Computed values

VMoF8 in P-1 was studied in r²SCAN+U+rVV10, where its calculated band-gap energy equals 0.95 eV.

Within r2SCAN meta-GGA, N₂NaNb in R3̄m, no. 166 is found to have a calculated band-gap energy of 1.32 eV.

Co8Ga in I4/mmm was studied in r2SCAN meta-GGA, where its calculated band-gap energy equals 0.00 eV.

Rh₃Sn in Pm3̄m, no. 221 was studied in r2SCAN meta-GGA, where its calculated band-gap energy equals 0.00 eV.

Within r²SCAN+rVV10, Hf₂PtS₅ in Pm, no. 6 is found to have a calculated band-gap energy of 0.00 eV.

GeSSe₂ in Pna2₁, no. 33 was studied in HSE06 with spin-orbit coupling, where its calculated band-gap energy equals 2.49 eV.

Within r2SCAN meta-GGA, HfMo₂O₆ in P2₁, no. 4 is found to have a calculated band-gap energy of 0.00 eV.

Within DD-RSH-CAM, AlPO4 in P-6m2 is found to have a calculated band-gap energy of 6.44 eV. In experiments on AlPO4 (phase not stated), the optical gap is 8.1 eV.

InMgN₃Zr in P2/c, no. 13 was studied in r2SCAN meta-GGA, where its calculated band-gap energy equals 1.17 eV.

Within r2SCAN meta-GGA, GaN₆Nb₃ in F222, no. 22 is found to have a calculated band-gap energy of 0.00 eV.

Within r²SCANh, GaO₈TaTi₂ in P2/m, no. 10 is found to have a calculated band-gap energy of 3.54 eV.

CaLiP in P4/nmm, no. 129 was studied in an optimally tuned hybrid, where its calculated band-gap energy equals 2.06 eV.

SrTiAsF in P4/nmm was studied in r²SCAN+U, where its calculated band-gap energy equals 0.00 eV.

Ir₂S₅Zn in P2₁/m, no. 11 was studied in r²SCAN+rVV10, where its calculated band-gap energy equals 1.40 eV.

K₂Mo₃Na₂O₁₂V in Cc, no. 9 was studied in HSE06 hybrid DFT, where its calculated band-gap energy equals 1.96 eV.

Fe₅Pt₂ in R3̄m, no. 166 was studied in r2SCAN meta-GGA, where its calculated band-gap energy equals 0.00 eV.

Within an optimally tuned hybrid with spin-orbit coupling, bismuth sulphide in R3̄m, no. 166 is found to have a calculated band-gap energy of 0.60 eV. In the lab, Bi2S3 (Pnma) shows a band gap of 1.28 eV.

La₃SbSe₄Sr in Pnma, no. 62 was studied in r2SCAN meta-GGA, where its calculated band-gap energy equals 0.92 eV.

Within HSE06 hybrid DFT, barium digermanide in P4₃32, no. 212 is found to have a calculated band-gap energy of 0.47 eV. Measurements on BaGe2 (orthorhombic, Pnma) find a band gap of 1.0 eV.

Within HSE06 hybrid DFT, F₉GeNOTi in P2₁3, no. 198 is found to have a calculated band-gap energy of 5.20 eV.

copper metastannate in P2₁/c, no. 14 was studied in r²SCAN+rVV10, where its calculated band-gap energy equals 0.68 eV.

Within r2SCAN meta-GGA, SrAg3GaSe4 in Pnma is found to have a calculated band-gap energy of 1.07 eV.

Within r2SCAN meta-GGA, In₂NbO₅ in Pc, no. 7 is found to have a calculated band-gap energy of 2.24 eV.

Within r2SCAN meta-GGA, Cs3Au3Bi2 in Cmcm is found to have a calculated band-gap energy of 1.12 eV.

Within r²SCAN+rVV10, CGa in P6/mmm, no. 191 is found to have a calculated band-gap energy of 0.00 eV.

Within G0W0 with spin-orbit coupling, Bi2ZrO6 in P312 is found to have a calculated band-gap energy of 1.98 eV.

Within HSE06 hybrid DFT, Cs₂EuF₆Na in Fm3̄m, no. 225 is found to have a calculated band-gap energy of 5.22 eV.

Within r2SCAN meta-GGA, Al₃Ga₄H₄K₈MnO₂₀ in P1, no. 1 is found to have a calculated band-gap energy of 0.85 eV.

BiGdO₃ in P6₃/mmc, no. 194 was studied in r2SCAN meta-GGA, where its calculated band-gap energy equals 1.00 eV. When BiGdO3 (fluorite-type cubic, Fm-3m) is measured, the band gap is 2.25 eV (powder, UV-Vis diffuse reflectance).

KO₂Sc in I4̄2d, no. 122 was studied in HSE06 hybrid DFT, where its calculated band-gap energy equals 5.28 eV.

CoPt₄Zn₅ in P4/m, no. 83 was studied in r2SCAN meta-GGA, where its calculated band-gap energy equals 0.00 eV.

Within r2SCAN meta-GGA, Al₂Mn₃Th in P6/mmm, no. 191 is found to have a calculated band-gap energy of 0.00 eV.